Task: estimate the PET-OMat-S (machine-learned potential) result for orthorhombic VSi [Amm2].
Answer: total-energy difference E − E_Cmmm -35.65 meV atom⁻¹

Task: estimate the PBEsol result for rhombohedral ordered AlP0.5As0.5 [R3m] (ε_biax = +2.4% in the (0001) plane).
Answer: ε_⊥ (normal to the (0001) plane) -1.262 %

Q: What does PBE give for HfZrO4 [Cmmm] (+2% uniaxial strain along [001])?
A: The static ε_r is 37.8.
When Hf0.5Zr0.5O2 (alloy, Pca21) is measured, the static permittivity is 36 (10 nm film, 1 kHz, zero bias, oxygen-rich (10 s ozone dose), ferroelectric, small-signal capacitance).

Q: What does r²SCAN give for rhombohedral ordered Sc0.5In0.5N [R-3m]?
A: The direction-averaged hole mass m_h (harmonic mean) is 0.426 m0.

Task: estimate the HSE06@PBE result for trigonal ordered In0.5Ga0.5N [P3m1] (-0.75% [1-100] uniaxial strain).
Answer: theoretical bandgap energy 1.32 eV
In experiments on In0.5Ga0.5N (alloy, wurtzite, P63mc), the band gap is 1.75 eV (film, 295 K, optical absorption).

Task: estimate the r²SCAN result for trigonal Sr3Fe2TeO9 [P-3m1].
Answer: magnetic moment per atom 0.00 μB per atom

Task: estimate the CHGNet 0.3.0 (machine-learned potential) result for orthorhombic perovskite LaTiNO2 [Imma].
Answer: volume per atom 12.4 Å³ per atom

Q: What does PBE0 give for PbSnO3 [P4mm] (on the lattice of PbTiO3)?
A: The theoretical bandgap energy is 4.52 eV.
In the lab, unstrained PbSnO3 (Fd-3m) shows a band gap of 2.8 eV (powder, UV-vis diffuse reflectance).

Task: estimate the SevenNet-l3i5 (machine-learned potential) result for Sr2TiPbO6 [Fm-3m].
Answer: longitudinal sound velocity v_l (polycrystalline) 6.027 km/s, S-wave velocity of the polycrystalline material 3.187 km/s and θ_D^el 440.7 K

Q: What does PBE0@PBE give for cubic Li3Bi (ε_biax = +1.2% in the (001) plane)?
A: The theoretical E_g (direct) is 2.280 eV.

Q: What does PET-MAD-S 1.6 (machine-learned potential) give for trigonal ordered Cd0.5Zn0.5S [P3m1] (-0.75% [1-100] uniaxial strain)?
A: The strain energy is 0.268 meV atom⁻¹ and the applied uniaxial stress (σ > 0 for tension) is -0.476 GPa.

Task: estimate the PET-OMat-S (machine-learned potential) result for monoclinic HfTaSi3Ge [Cm].
Answer: enthalpy of formation -0.37 eV per atom

Q: What does PET-OMat-S (machine-learned potential) give for monoclinic In2Ga3AlAs6 [Cm] (-2% [100] uniaxial strain)?
A: The volume per atom is 25.4 Å³ per atom.

Task: estimate the rVV10 result for WZrSe2Te2 [P3m1].
Answer: calculated density 7.267 g cm⁻³, mean nearest-neighbour distance 2.723 Å, length of lattice vector a 3.646 Å, lattice parameter c 13.66 Å and average of the 6 shortest interatomic distances from the Zr site 2.807 Å

Q: What does r²SCAN give for β-Si3N4 [P6_3/m] ([1-100] axis strained by -3%, remaining dimensions unchanged) (remark: without LO-TO splitting)?
A: The highest optical phonon frequency at Γ is 1104 cm^-1.
Measurements on unstrained Si3N4 (P63/m) find a highest zone-centre phonon of 1047 cm⁻¹ (Raman).

Task: estimate the PBE result for monoclinic Sr2CP2Cl2 [C2/m] (-3% biaxial strain parallel to (001), zero out-of-plane strain).
Answer: lowest zone-centre optic mode frequency (negative when imaginary) 46.82 cm^-1

Task: estimate the EAM (force field) result for γ-TiAl [P4/mmm].
Answer: bulk elastic modulus 70 GPa
As measured, TiAl (γ, P4/mmm) has a bulk modulus of 110 GPa (298 K).

Task: estimate the PET-OMat-S (machine-learned potential) result for PtNiGe2 [Pmc21].
Answer: volume per atom 15.2 Å³ per atom

Q: What does r²SCAN give for monoclinic VNbAs2Cl2 [P2/m] (ε_biax = +3% in the (010) plane)?
A: The maximum site-projected spin moment is 1.952 Bohr magnetons.

Q: What does PBEsol give for hexagonal Zr3Si3P8 [P-6] (under an applied pressure of 5 GPa)?
A: The volume per atom is 17.6 Å³ per atom.

Task: estimate the HSE03 result for trigonal ordered Ge0.5Si0.5O2 [P321].
Answer: theoretical E_g (direct) 5.304 eV

Q: What does PW91 give for trigonal Ga2AlSb3 [P3m1]?
A: The volume per atom is 29.9 Å³ per atom.

Q: What does PET-OMat-S (machine-learned potential) give for tetragonal MnFeIr3Ni3 [P-4m2] (remark: without LO-TO splitting)?
A: The highest optical phonon frequency at Γ is 249 cm^-1.

Task: estimate the MACE-MPA-0 (machine-learned potential) result for trigonal CaCdFe5Zn5 [P3m1].
Answer: single-crystal elastic constant C44 37.87 GPa

Q: What does HSE06@PBE give for PbCd2ZnSe4 [P3m1] (at 4.5 GPa)?
A: The theoretical E_g (direct) is 1.842 eV.

Task: estimate the MACE-MPA-0 (machine-learned potential) result for rhombohedral WCo3GeSi3 [R3].
Answer: G_VRH 89.48 GPa, Hill-averaged Young's modulus 233.9 GPa, single-crystal elastic constant C11 307.7 GPa, single-crystal elastic constant C12 139.8 GPa, single-crystal elastic constant C13 141.8 GPa and single-crystal elastic constant C33 362.9 GPa

Task: estimate the PBEsol result for monoclinic Au3InBi [P2/m].
Answer: enthalpy of formation -0.06 eV per atom

Q: What does PET-MAD-S 1.6 (machine-learned potential) give for tetragonal BaSn2P2 [I4/mmm]?
A: The volume per atom is 29.0 Å³ per atom.

Task: estimate the PBEsol result for a 2D sheet of IrO2 (+2% in-plane biaxial strain) (remark: without LO-TO splitting).
Answer: highest optical phonon frequency at Γ 536 cm^-1

Task: estimate the PBE+D3(BJ) result for trigonal CuSbPCl [P3m1].
Answer: calculated density 5.120 g cm⁻³, mean nearest-neighbour distance 2.545 Å, length of lattice vector a 3.723 Å, lattice parameter c 6.801 Å and average of the 3 shortest interatomic distances from the Cl site 2.515 Å

Q: What does PBEsol give for tetragonal Ni2PtCuAl2 [P-4m2] (under an applied pressure of 5 GPa)?
A: The volume per atom is 14.5 Å³ per atom.

Task: estimate the MACE-MPA-0 (machine-learned potential) result for monoclinic ordered Mg0.375Zn0.625S0.5Se0.5 [Pm] (-0.75% [010] uniaxial strain).
Answer: volume per atom 23.1 Å³ per atom